Computed values

Compound	Space group	System	Theory	Remark	Calculated bandgap [eV]	lab value
ordered WS1.5Se0.5	P3m1	-	hybrid DFT (HSE06)	-	1.50	-
W3ZrSe8	Pmm2	-	GFN1-xTB (tight binding)	-	0.00	-
O5Ta2	Cmmm	+2% axial strain in the [010] direction	DFT-LDA	-	2.06	unstrained O5Ta2 (Amm2): band gap = 4.0 eV (powder, diffuse reflectance)
As2CdO6	P-31m	-	DFT (PBE)	-	1.91	-
ordered Ge0.75Si0.25	P3m1	+2.4% (0001) biaxial strain	AM05	-	0.00	-
AsBiO6Pb2	P4/mmm	-	DFT (r2SCAN)	-	0.00	-
BiO6Sc3	R3	-	TASK	-	4.10	-
HfO4Si	Fmmm	-	HSE06@PBE	-	5.90	HfO4Si (amorphous): band gap = 6.0 eV
AlGaPSb	Pmm2	-	GW (G₀W₀@PBEsol)	doubtful: the step to a band edge, which was taken from another method's bands, may not hold here	0.78	-
GeSe	-	isolated sheet, -1% in-plane biaxial strain	HSEsol	-	1.08	-
zinc-blende ZnS	F-43m	+1.6% uniaxial strain along [001]	PBE0@PBE	-	3.85	unstrained ZnS (zincblende, F-43m): band gap = 3.68 eV (300 K)
AgTe	F-43m	-	PW91	-	0.00	AgTe (orthorhombic, Pnma): band gap = 0.73 eV
Ga3AlAs4	Pm	+1.5% shear strain between [001] and [100]	hybrid DFT (HSE06)	-	1.22	Ga0.75Al0.25As (alloy, F-43m): band gap = 1.81 eV (film, 300 K, direct, reflectivity)
ordered NiGe0.25Si0.75	R3	-1.5% (11-20) biaxial strain	RPBE	-	0.00	-
GeO8Si2Sn	Cmm2	-1% (001) biaxial strain	HSE06@PBE	-	4.59	-
Mg2O3Zn	I4/mmm	-0.8% (001) biaxial strain	PBE0@PBE	-	5.07	-